K2Na3P3O10 (C2/c): calculated and measured properties

Volume
- calculated, DFT (r2SCAN): 14.09 Å³/atom
- measured: 14.35 Å³/atom (296 K, diffraction)